First-principles data

a calculation of effective masses (r2SCAN on HSE06's structure, without spin-orbit coupling) run on YGaTeO6 [P312] finished: mean hole mass = 6.32 mₑ, density-of-states mass of the electrons = 0.48 mₑ, electron mass in the lightest direction = 0.48 mₑ, electron mass in the heaviest direction = 0.53 mₑ, electrons' distance to the next band at their edge = 3.14 eV, density-of-states mass of the holes = 16.87 mₑ
r²SCAN run on RbPbF3 [R3c] finished: density = 5.66 g/cm³, energy above competing phases = 15 meV/atom, cohesive energy = 3.93 eV/atom
linear response in r2SCAN run on ScZnAl2 [P4/mmm] finished: electron-phonon coupling λ in r2SCAN = 0.20
r2SCAN+rVV10 run on K2BeSnS4 [I-42m] finished: net moment = 0.00 μB/atom
r²SCAN run on NaCa4Al3O9 [R-3] finished: electronic permittivity = 3.02, lowest optical vibration = -108 cm⁻¹, highest vibration at Γ, with the longitudinal shift = 943 cm⁻¹
r²SCAN run on LiSr2CuH6 [I4/mmm] finished: volume = 10.8 Å³/atom
GGA-PBEsol run on YbAg4 [I4/m] finished: energy to lift an f electron into the empty bands, in the Hubbard-I limit = 0.1 eV
r2SCAN+rVV10 run on CrSiTe3 [R-3] finished: net moment = 0.60 μB/atom; vs experimental value: saturation moment per atom = 0.572 μB (single crystal, 2 K, SQUID magnetometry)
r2SCAN+rVV10 with independent particles and HSE06's gap, where absorption reaches 1 per μm run on ZnP2S3 [P-1] (remark: by direct transitions alone, 0.07 eV above the indirect gap) finished: photon energy at which absorption reaches 1 per μm = 1.66 eV
r2SCAN+rVV10 run on BiCl [C2/m] finished: energy of formation = -0.78 eV/atom; vs experimental value: BiCl (phase not stated): formation enthalpy = -131 kJ/mol, or -0.679 eV/atom (298 K)
HSE06+D3 run on Ca2AsBr [R-3m] finished: energy of formation = -1.76 eV/atom
r²SCAN run on HgTh2N2 [I4/mmm] finished: energy of formation = -1.51 eV/atom
r2SCAN+rVV10 run on HgI4 [C222] finished: least plasma energy over polarisations = 0.02 eV, share of sunlight that a flat surface absorbs = 60 %, plasmonic quality −ε1/ε2 at 633 nm = 0.00, reflectance at 633 nm = 37 %, transmittance of daylight through a film 10 nm thick = 85 %, contrast of the reflectance between polarisations at 633 nm = 75 points
r²SCAN run on ZrNbCAs [P-3m1] finished: energy of formation = -0.97 eV/atom
r²SCAN run on Ti3N2H [P-3m1] finished: energy of formation = -1.47 eV/atom
HSE06 run on Cs2SrCdBr6 [R-3m] finished: computed least direct gap = 4.46 eV